crystal & space group & method & remark & result & lab value \\
\hline
LuCl3 & No. 148 & HSE06 & - & calculated lowest direct bandgap 6.58 eV; calculated Eg (with SOC) 6.26 eV & - \\
wurtzite HgS & - & HSE06 & - & calculated lowest direct bandgap 0.46 eV; calculated Eg (with SOC) 0.43 eV; calculated smallest same-k valence-to-conduction gap with SOC 0.43 eV & HgS (hexagonal, P3121): band gap 2.0 eV (300 K); HgS (α (cinnabar, hexagonal), P3121): band gap 2.0 eV \\
AuPm3O6 & No. 2 & r2SCAN & 4f levels left out & calculated lowest direct bandgap 2.25 eV; calculated Eg (with SOC) 2.21 eV; calculated smallest same-k valence-to-conduction gap with SOC 2.25 eV & - \\
MoO3 & Cmcm & GW (G₀W₀@r2SCAN) & - & calculated lowest direct bandgap 3.15 eV; Z_VBM 0.72; QP renormalization factor Z_CBM 0.77; calculated Eg (with SOC) 3.03 eV; calculated smallest same-k valence-to-conduction gap with SOC 3.15 eV & MoO3 (Pnma): band gap 2.9 eV (direct); MoO3 (orthorhombic alpha-MoO3, Pnma): smallest direct gap 3.2 eV (nanostructure, diffuse reflectance spectroscopy) \\
TiFe2Ba3O8 & No. 40 & HSE06 & - & calculated lowest direct bandgap 3.12 eV & - \\
K2CuCl4·2H2O & No. 136 & HSE06 & - & calculated lowest direct bandgap 3.72 eV & - \\
V2FeCaBa2F14 & No. 15 & HSE06 & - & calculated lowest direct bandgap 2.47 eV & - \\
ordered SnTe0.5S1.5 & No. 12 & HSE06 & - & calculated lowest direct bandgap 1.22 eV; calculated Eg (with SOC) 1.04 eV; calculated smallest same-k valence-to-conduction gap with SOC 1.16 eV & - \\
U2PuO6 & Immm & HSE06 & - & calculated lowest direct bandgap 1.01 eV & - \\
Ba4FeRh2O9 & P321 & HSE06 & - & calculated lowest direct bandgap 1.41 eV & - \\
PdZnLa2O6 & No. 148 & r2SCAN & - & calculated lowest direct bandgap 1.80 eV & - \\
YSb3Te6 & No. 11 & HSE06 & - & calculated lowest direct bandgap 0.80 eV; calculated Eg (with SOC) 0.51 eV; calculated smallest same-k valence-to-conduction gap with SOC 0.66 eV & - \\
HgCdSe2 & I-42d & HSE06 & - & calculated lowest direct bandgap 0.67 eV; calculated Eg (with SOC) 0.54 eV; calculated smallest same-k valence-to-conduction gap with SOC 0.54 eV & - \\
Ti4K4OBr12 & No. 12 & r2SCAN+U+rVV10 & - & calculated lowest direct bandgap 1.30 eV & - \\
C6H12CaO12Zn & C2/c & HSE06 & - & calculated lowest direct bandgap 6.20 eV; calculated Eg (with SOC) 6.14 eV & - \\
C4H10N2S & No. 14 & r2SCAN+rVV10 & - & calculated lowest direct bandgap 4.16 eV & - \\
PdNaKCl6 & No. 149 & HSE06 & - & calculated lowest direct bandgap 2.87 eV; calculated Eg (with SOC) 2.78 eV & - \\
HgCu2SiTe2Se2 & No. 5 & HSE06 & - & calculated lowest direct bandgap 0.84 eV; calculated Eg (with SOC) 0.73 eV; calculated smallest same-k valence-to-conduction gap with SOC 0.73 eV & - \\
SrCaFeP2O8 & No. 2 & HSE06 & - & calculated lowest direct bandgap 4.04 eV & - \\
C9H10HoNO9 & P-1 & HSE06 & 4f levels left out & calculated lowest direct bandgap 3.75 eV & - \\
Tl2Zn3RhF12 & C2/m & r2SCAN & - & calculated lowest direct bandgap 0.10 eV; calculated Eg (with SOC) 0.10 eV & - \\
CaSrB2O5 & No. 61 & HSE06 & - & calculated lowest direct bandgap 6.56 eV; calculated Eg (with SOC) 6.56 eV & - \\
AlLiNa2H6 & No. 148 & HSE06 & - & calculated lowest direct bandgap 4.45 eV; calculated Eg (with SOC) 4.04 eV & - \\
ZnAg2KF5 & No. 71 & HSE06 & - & calculated lowest direct bandgap 3.52 eV; calculated Eg (with SOC) 3.35 eV & - \\
Ho3NSe3 & No. 15 & HSE06 & 4f levels left out & calculated lowest direct bandgap 2.34 eV & - \\
ordered Rb0.5Na0.5LaBr4 & No. 10 & r2SCAN+rVV10 & - & calculated lowest direct bandgap 4.02 eV & - \\
RaLuF5 & C2/c & HSE06 & - & calculated lowest direct bandgap 9.01 eV; calculated Eg (with SOC) 8.91 eV; calculated smallest same-k valence-to-conduction gap with SOC 8.93 eV & - \\
CuCeK2F8 & No. 2 & HSE06 & - & calculated lowest direct bandgap 3.26 eV & - \\
RhMgTeO6 & No. 163 & HSE06 & - & calculated lowest direct bandgap 1.02 eV & - \\
Al2Ba3O5Cl2 & No. 199 & HSE06 & - & calculated lowest direct bandgap 5.87 eV; calculated Eg (with SOC) 5.85 eV & - \\
Ac3Al2VO9 & P-3m1 & HSE06 & - & calculated lowest direct bandgap 3.01 eV; calculated Eg (with SOC) 2.90 eV & - \\
RuTiBiO6 & No. 149 & HSE06 & - & calculated lowest direct bandgap 1.43 eV & - \\